Computed values

Q: What does r2SCAN give for TaNaSe2 (P6_3/mmc)?
A: The compression modulus is 72 GPa.

Q: What does r2SCAN, at 300 K with vibrations give for spinel Sc2MnS4?
A: The mean atomic volume at T = 300 K (r²SCAN, lattice vibrations included) is 21.49 Å³ per atom.
When it is measured, the volume is 21.30 Å³/atom (diffraction).